1. HfTi4Cr2N7 (hafnium titanium chromium nitride) [#160]: MACE-MPA-0 (machine-learned potential) bulk modulus B 230 GPa
2. CoNi3Si8 (cobalt nickel silicide) [#166], -0.5% biaxial strain in the (0001) plane: GFN1-xTB (tight binding) cell volume per atom 14.5 Å³ per atom
3. CuInO2 (copper indium oxide) [#194], on the lattice of CuGaO2: PBEsol lowest zone-centre optic mode frequency (negative when imaginary) -44.33 cm^-1, average ε∞ 5.775, static refractive index n(0) averaged over directions 2.403
4. Ga2 Ge3 S6 [#160]: rev-vdW-DF2 computed band gap 0.00 eV
5. Al2 B1 N3, sheet, -2% biaxial strain in its plane: PBE+D3 (remark: without LO-TO splitting) top zone-centre optical mode 1237 cm^-1
6. TiNbGe2 (titanium niobium germanide) [#65], at 5 GPa: PBEsol computed band gap 0.00 eV
7. C1 N2 Ti2 V1 [#164]: PBE (remark: doubtful) E_form -1.22 eV per atom
8. Fe5Pt2 [C2/m], on the lattice of Fe5Ni2: PBEsol (remark: doubtful) total magnetic moment per atom 0.24 μB per atom
9. TaNi2 [I4/mmm], at 6 GPa: PBE volume strain εV -2.601 %
10. GaAlSeS [P3m1]: HSE06@PBE computed minimum direct energy gap 2.520 eV
11. YLuO3 (yttrium lutetium oxide) [#155], -2% biaxial strain in the (11-20) plane: SevenNet-0 (machine-learned potential) strain energy Es 8.018 meV atom⁻¹, average in-plane normal stress (+ tensile, − compressive) -4.554 GPa
12. Ge2 Nb1 Si4 Ta2 [#5]: MACE-MPA-0 (machine-learned potential) lowest zone-centre optic mode frequency (negative when imaginary) 113.7 cm^-1
13. 10H-ZnS [#186], -1.5% uniaxial strain along [11-20]: PET-MAD-S 1.6+D3(BJ) (machine-learned potential) strain energy Es 1.390 meV atom⁻¹, σ_uniaxial (tensile > 0) -1.503 GPa
14. ScCu2AlO4 (scandium copper aluminum oxide) [#12], +1.5% biaxial strain in the (001) plane: PBEsol (remark: doubtful) direction-averaged hole mass mh (harmonic mean) 2.931 m_0, strain energy Es 4.727 meV atom⁻¹
15. Ge5SiN8 [F-43m]: PBE unit cell dimension a 8.225 angstrom, density 6.008 g cm⁻³, mean nearest-neighbor separation 1.899 angstrom, d_min(Si–first shell) 1.828 angstrom, distance from Si to its farthest first-shell neighbor 1.828 angstrom
16. Gd-Ag-Pb compound GdAgPb [#194]: SevenNet-l3i5 (machine-learned potential) E_form -0.41 eV per atom
17. LiTi3O4 (lithium titanium oxide) [#65]: PBE cell volume per atom 9.3 Å³ per atom
18. hexagonal K3Sb, +2% biaxial strain in the (0001) plane, other dimensions held: SevenNet-l3i5 (machine-learned potential) strain energy Es 3.521 meV atom⁻¹, average in-plane normal stress (+ tensile, − compressive) 0.623 GPa
19. Li2RhInO4 (lithium rhodium indium oxide) [#164]: MACE-MPA-0 (machine-learned potential) cell volume per atom 13.2 Å³ per atom
20. TiMn2 [P63/mmc]: SevenNet-0 (machine-learned potential) cell volume per atom 12.7 Å³ per atom; vs observed: volume = 13.27 Å³/atom (diffraction)
21. Ca1 O4 S1 [#31]: PW91 (remark: doubtful: it includes the strain energy of another functional's geometry) E_form -2.26 eV per atom; vs observed: Ca1 O4 S1 (Cmcm): formation enthalpy = -2.4779 eV/atom (298 K, anhydrous)
22. Sc-Ta-Ga compound ScTaGa2 [#31]: PBEsol density 8.705 g cm⁻³, mean nearest-neighbor separation 2.580 angstrom, unit cell dimension a 3.698 angstrom, b-axis length 7.267 angstrom, cell length c 5.187 angstrom, mean bond length between the Ga site and its 9 nearest neighbours 2.716 angstrom
23. NaBiS2 (sodium bismuth sulfide) [#123], at 4 GPa: r²SCAN volume strain εV -5.476 %
24. Y3TaO7 (yttrium tantalum oxide) [#63]: PBEsol cell volume per atom 13.0 Å³ per atom; vs observed: Y3TaO7 (C2221): volume = 13.17 Å³/atom (diffraction)
25. Ag6InSn [P4/mmm]: PET-OMat-S (machine-learned potential) cell volume per atom 19.2 Å³ per atom
26. ordered HgS0.6Se0.4 [#160]: MACE-MPA-0 (machine-learned potential) (remark: without LO-TO splitting) top zone-centre optical mode 251 cm^-1
27. delta′-NbN [P63/mmc], started as NiAs type: SevenNet-l3i5 (machine-learned potential) structural energy difference relative to the P63/mmc form 122.1 meV atom⁻¹
28. ZrTi2N3 (zirconium titanium nitride) [#164]: PET-OMat-S (machine-learned potential) E_form -1.75 eV per atom
29. Au1 S1 Sb1 Se1 [#160], at 3 GPa: PBEsol volume strain εV -7.639 %
30. W-Ru-Al compound WRu2Al [#123]: r²SCAN mean density of states in a window of roughly ±0.2 eV centred on EF 0.541 states/eV per atom, mean carrier speed at the Fermi energy 5.087 10⁵ m/s
31. Al1 I1 In1 P1 [#99]: rev-vdW-DF2 cell volume per atom 27.1 Å³ per atom
32. SnO (tin oxide), sheet, +0.8% uniaxial strain in its plane, at right angles to a shortest lattice vector: PBEsol electron affinity 2.52 eV